First-principles data

r2SCAN meta-GGA run on monoclinic Ba2 O6 Pb1 W1 in P2_1/c finished: magnetic moment per atom = 0.00 μB/atom
r2SCAN+rVV10 run on tetragonal Al1 Gd1 K2 Se4 in I-42m finished: V/N = 27.4 Å³ per atom
r2SCAN with independent particles and HSE06's gap, where absorption reaches 1 per μm run on tetragonal O4 S1 Zn1 in I-4, gap: HSE06, wavelength: 589, thickness: 500 (remark: by direct transitions alone, 0.72 eV above the indirect gap) finished: threshold energy hν for an absorption coefficient of 1 per micron = 7.41 eV
r2SCAN meta-GGA run on Na3LaAl2P4 in P2/c finished: density = 2.86 g/cm³, energy above the convex hull of competing phases = 49 meV per atom, E_coh = 3.65 eV atom⁻¹
HSE06 hybrid DFT run on tetragonal Au1 S2 Tl1 in P4/mbm finished: theoretical direct gap Eg^dir = 1.43 eV, density = 7.47 g/cm³, energy above the convex hull of competing phases = 44 meV per atom
r2SCAN+rVV10 run on hexagonal Co2 K1 O6 Te1 in P6_322 finished: magnetic moment per atom = 0.00 μB/atom
r2SCAN meta-GGA run on rhombohedral B1 N3 O1 Si2 in R-3c finished: magnetic moment per atom = 0.00 μB/atom
r2SCAN meta-GGA run on rhombohedral Ba3 Ir2 O9 in R-3m finished: density = 7.98 g/cm³, E_coh = 5.18 eV atom⁻¹
r2SCAN meta-GGA run on double perovskite Sr2GdRuO6 finished: theoretical direct gap Eg^dir = 1.22 eV
r2SCAN meta-GGA run on trigonal As2 Be1 Mg1 Zn1 in P3m1 finished: density = 4.69 g/cm³, energy above the convex hull of competing phases = 50 meV per atom, E_coh = 2.93 eV atom⁻¹
r2SCAN meta-GGA run on Zr5CuAs3 in P63/mcm finished: V/N = 18.3 Å³ per atom
the RPA on formation and cohesion (on PBEsol's orbitals) run on cubic As1 Au1 Ba2 in Fm-3m finished: RPA atomization energy per atom = 3.48 eV atom⁻¹
r2SCAN+rVV10 run on vacancy-ordered double perovskite Rb2PdCl6 finished: density = 3.46 g/cm³, energy above the convex hull of competing phases = -83 meV per atom, E_coh = 3.03 eV atom⁻¹
r2SCAN meta-GGA run on tetragonal Al2 Cr1 S4 in I-4 finished: V/N = 21.9 Å³ per atom
r2SCAN meta-GGA run on monoclinic Fe2 Mn2 Se5 in Cm finished: V/N = 25.2 Å³ per atom
r2SCAN meta-GGA run on KLi2Bi in Pmmn finished: V/N = 29.1 Å³ per atom
DFT (PBE) run on rhombohedral B1 O3 Tl1 in R-3c finished: V/N = 12.0 Å³ per atom
DFT (PBE) run on orthorhombic La1 Ni1 Zn1 in Pnma finished: E_f = -0.38 eV atom⁻¹
r2SCAN meta-GGA run on hexagonal Al3 Ca2 Sc1 in P6_3/mmc finished: magnetic moment per atom = 0.08 μB/atom
HSE06+D3 run on scheelite HfGeO4 finished: E_f = -2.76 eV atom⁻¹
r2SCAN+U run on monoclinic F12 Fe3 Pd1 in C2/c finished: density = 4.13 g/cm³
r2SCAN meta-GGA run on tetragonal Au1 Ge2 Li1 Y1 in I-4m2 finished: magnetic moment per atom = 0.00 μB/atom
r2SCAN, harmonic run on hexagonal Ga3 Ti4 in P6/mmm finished: lowest Γ-point optical phonon frequency (r2SCAN, negative if imaginary) = 130 cm^-1, max. phonon frequency at q = 0 (r2SCAN, without NAC) = 336 cm^-1, lowest wavenumber of the cell-doubling phonons calculated with r2SCAN (negative if imaginary) = 102 cm^-1, phonon ω_min (r2SCAN, negative if imaginary, else 0) = 0 cm^-1, maximum phonon wavenumber at the r2SCAN level = 339 cm^-1, mean phonon wavenumber at the r²SCAN level = 204 cm^-1
DFT (PBE) run on orthorhombic Er1 Pd1 Sn1 in Pnma finished: V/N = 21.9 Å³ per atom
r2SCAN meta-GGA run on monoclinic Al2 Gd1 O6 Y1 in P2_1/m finished: shear modulus μ = 124 GPa, elastic modulus = 309 GPa
DFT (PBE) run on SrOs2P2 in I4/mmm finished: density = 9.31 g/cm³, energy above the convex hull of competing phases = -57 meV per atom, E_coh = 5.73 eV atom⁻¹, N(EF) = 0.39 per eV per atom
r2SCAN meta-GGA run on trigonal Ac2 O9 Sr6 in P-31m finished: magnetic moment per atom = 0.00 μB/atom
r2SCAN meta-GGA run on SrCa2Ge2O7 in I4/mmm finished: density = 5.15 g/cm³, E_coh = 5.40 eV atom⁻¹
r2SCAN+rVV10 run on hexagonal Br5 Cs3 Mn1 in P6_3/mcm finished: V/N = 35.7 Å³ per atom; vs measured: Br5 Cs3 Mn1 (I4/mcm): volume 39.83 Å³/atom (diffraction)
DFT (PBE) run on tetragonal Ce1 Co1 Si1 in P4/nmm, NM calculation finished: density = 6.99 g/cm³, E_coh = 5.28 eV atom⁻¹, N(EF) = 3.14 per eV per atom
r2SCAN meta-GGA run on tetragonal Fe1 Ir6 Mn3 in P4/mmm finished: V/N = 13.6 Å³ per atom
DFT (PBE) run on tetragonal Hf1 Rh2 Ta1 in P4/mmm finished: E_f = -0.59 eV atom⁻¹